First-principles data

| compound | symmetry | case | theory | remark | result | lab value |
|---|---|---|---|---|---|---|
| orthorhombic zinc silicon nitride | Pna2₁, No. 33 | - | vdW-DF-cx | - | energy of formation -0.92 eV per atom | - |
| matlockite-type BaClF | P4/nmm | - | MS2 | - | longitudinal speed of sound 3.98 km/s; transverse speed of sound 2.09 km/s; Debye temperature 244 K | - |
| perovskite RbMnF3 | Pm-3m | - | r²SCAN+U, with HSE06's ε∞ | - | static permittivity 7.9 | static permittivity 9.02 (300 K, from infrared reflection analysis, infrared reflectivity) |
| LiYbW₂O₈ | P2/c, No. 13 | - | PBE+D3 | - | spin moment of Yb 0.82 μB | - |
| Cu2Sb-type dimanganese antimonide | - | - | r²SCAN | - | cohesive energy 3.17 eV per atom | - |
| rock-salt cobalt(II) oxide | Fm-3m, No. 225 | - | RPBE | the same as its TO mode, since it is a metal in this method | LO phonon at Γ 293 cm⁻¹ | zone-centre LO phonon 520 cm⁻¹ (rock-salt, neutron scattering) |
| cubic diamond (carbon) | - | on the r2SCAN structure | G0W0 from HSE06 | - | calculated least direct gap 7.92 eV | smallest direct gap 7.3 eV (diamond, Γ25'v to Γ15c) |
| chalcopyrite TlCuSe₂ | - | - | r²SCANh | - | volume 25.4 Å³ per atom | volume 24.81 Å³/atom (diffraction) |
| L10 TiRh | - | - | PBE+D3 | - | energy of formation -0.76 eV per atom | TiRh (phase not stated): formation enthalpy -143 kJ/mol (calorimetry at 1400 K, high-temperature mixing calorimetry) |
| LaFe4Sb12 | Im-3 | - | optB86b-vdW | - | volume 22.4 Å³ per atom | - |
| LaB6 | Pm-3m | - | r²SCAN | - | isotropic shear modulus 140 GPa; isotropic Young's modulus 334 GPa; isotropic Poisson's ratio 0.192; elastic constant C11 493 GPa; elastic constant C12 24.6 GPa; elastic constant C13 24.6 GPa | Young's modulus 479 GPa (298 K), Poisson's ratio 0.2, C11 474 GPa (single crystal, 200 K, ultrasonic), C12 18.2 GPa (single crystal, 300 K, sound velocity) |
| Cs2CO3 | P21/c | - | PET-OMat (a learned potential that was trained on PBE), at its own relaxed structure and not DFT's | - | volume 22.7 Å³ per atom | volume 21.21 Å³/atom (diffraction) |
| marcasite-type ruthenium diarsenide | Pnnm, No. 58 | - | r²SCAN+D4 | - | volume 16.7 Å³ per atom | volume 16.61 Å³/atom (diffraction) |
| cobalt orthosilicate | Pnma, No. 62 | - | LAK | in its own antiferromagnetic order | net moment 0.00 μB per atom | - |
| spinel cadmium chromite | - | - | vdW-DF2 | - | spin moment of Cr 2.42 μB | - |
| dimorphite (tetraarsenic trisulfide) | Pnma, No. 62 | - | revPBE+D3 | - | elastic constant C33 28.8 GPa; elastic constant C44 15.7 GPa; elastic constant C66 13.4 GPa | - |
| η-AuSn4 | Ccce | - | optB86b-vdW | - | volume 25.6 Å³ per atom | AuSn4 (Aea2): volume 24.84 Å³/atom (diffraction) |
| bismuth niobate | Pnna, No. 52 | - | GGA-PBEsol | - | volume 13.8 Å³ per atom | volume 13.83 Å³/atom (diffraction) |
| rhombohedral zinc germanate | - | - | rVV10 | - | lattice constant a 14.466 Å; lattice constant c 9.680 Å | a = 14.27, c = 9.581 Å (diffraction) |
| Cs₂ZnGe₃S₈ | P2₁/c, No. 14 | - | r²SCAN0 | it relaxed far from the starting structure | calculated least direct gap 4.34 eV | - |
| orthorhombic LuFeO₃ | Pnma, No. 62 | - | HSEsol | - | volume 10.7 Å³ per atom | volume 10.94 Å³/atom (diffraction) |
| monoclinic thallium gallium diselenide | - | on the r2SCAN+rVV10 structure | r²SCAN0 | - | calculated band gap 2.68 eV | band gap 1.95 eV (monoclinic, indirect) |
| Pd₂In₃ | P-3m1, No. 164 | - | r²SCAN+D3 | - | energy of formation -0.56 eV per atom | formation enthalpy -285 kJ/mol (300 K, high-temperature direct drop calorimetry) |
| rock-salt sodium bromide | - | on the r2SCAN+rVV10 structure | G0W0 from r²SCAN | - | calculated band gap 7.30 eV | band gap 7.4 eV |
| tungsten ditelluride | Pmn2₁, No. 31 | - | r²SCANh | - | net moment 0.00 μB per atom | - |
| Aurivillius-phase strontium bismuth niobate | Cmc2₁, No. 36 | - | r²SCAN+rVV10, corrected for spin-orbit coupling | - | calculated band gap 2.79 eV | band gap 3.43 eV (orthorhombic) |
| RTP (rubidium titanyl phosphate) | - | - | PBE0 | - | energy of formation -2.75 eV per atom | - |
| RbBi₂ | Fd-3m, No. 227 | - | HSEsol | - | energy of formation -0.32 eV per atom | - |
| Cd4As2Br3 | Pa-3 | - | RPBE | - | lattice constant a 13.231 Å | a = 12.625 Å (150 K, diffraction) |
| permingeatite (Cu₃SbSe₄) | - | - | PBE0 | - | bulk modulus 60 GPa | - |
| Ni | Fm-3m | - | LDA | - | spin moment of Ni 0.63 μB | ordered moment 0.6 μB (for Ni, reduced to saturation at 0 K) |
| xenotime terbium phosphate | - | - | B3LYP | the highest of several in any direction | LO phonon at Γ 1174 cm⁻¹ | - |